Computed values

TlCs4I3Cl2 (space group P1) / PET-OMat-S (machine-learned potential) / transverse acoustic velocity vT in polycrystalline form 1.078 km/s / θD^el 95.72 K
PbSn2In3Sb3 (space group R3) / DFT (LDA) (remark: doubtful: it includes the strain energy of another functional's geometry) / enthalpy of formation 0.01 eV atom⁻¹
Ba3B2Ti3O12 (space group P-62m) / DFT (r2SCAN) / a 8.799 angstrom / cell length c 3.814 angstrom / ρ 4.995 g/cc / average nearest-neighbor distance 1.807 angstrom / minimum distance from Ba to its nearest neighbors 2.709 angstrom / longest Ba bond length in the first coordination shell 3.286 angstrom [measured: a = 8.738, c = 3.942 Å (diffraction)]
ZnGeN2 (space group I-42d) / DFT (r2SCAN) / directionally averaged hole effective mass (harmonic mean) 0.446 m_e